Simulation summary

Ti2Al (space group P63/mmc) / DFT (r2SCAN) / lattice constant a 4.543 Å / lattice constant c 5.524 Å / density 4.128 g/cm³ / mean distance to the nearest neighbour 2.669 Å / shortest distance between two atoms 2.623 Å
MoPt2-type WPt2, Na_W, 1 of 9 replaced / DFT (r2SCAN) / lattice constant a 2.766 Å / lattice constant b 3.953 Å / lattice constant c 8.357 Å / mean distance from the doped site to its 12 nearest neighbours 2.808 Å / change in volume per atom 0.420 %
Rb4CdZnSn2 (space group C2/m), In substituting for Cd, 25% In / DFT (r2SCAN) / lattice constant a 8.736 Å / lattice constant b 11.38 Å / lattice constant c 6.514 Å / mean distance from the doped site to its 2 nearest neighbours 2.767 Å / change in volume per atom -0.747 %
AgBF5 (space group #85) / DFT (r2SCAN) / lattice constant a 6.624 Å / lattice constant c 4.032 Å [observed: a = 6.699, c = 4.012 Å (diffraction)]
Ba7F12Cl2 (space group #174), Se_Cl (18-fold site), 1 of 4 replaced / DFT (r2SCAN) / lattice constant a 10.64 Å / lattice constant c 4.200 Å / mean distance from the doped site to its 18 nearest neighbours 3.533 Å / change in volume per atom 0.951 %
GdZnAsO (space group #129) / DFT (PBEsol) / lattice constant a 3.934 Å / lattice constant c 8.782 Å / density 7.661 g/cm³ / mean distance to the nearest neighbour 2.400 Å / shortest distance between two atoms 2.265 Å [observed: a = 3.976, c = 8.892 Å (single crystal, single-crystal X-ray diffraction)]
La6GeTe5 (space group C2/m), Br substituting for Te (site 3 of 3), 1 in 15 / DFT (r2SCAN) / lattice constant a 7.895 Å / lattice constant b 13.71 Å / lattice constant c 7.917 Å / mean distance from the doped site to its 6 nearest neighbours 3.334 Å / change in volume per atom -0.562 %
Mn2Fe3Co4Ni3 (space group Cm) / DFT (PBEsol) (remark: doubtful) / lattice constant a 12.77 Å / lattice constant b 2.450 Å / lattice constant c 8.194 Å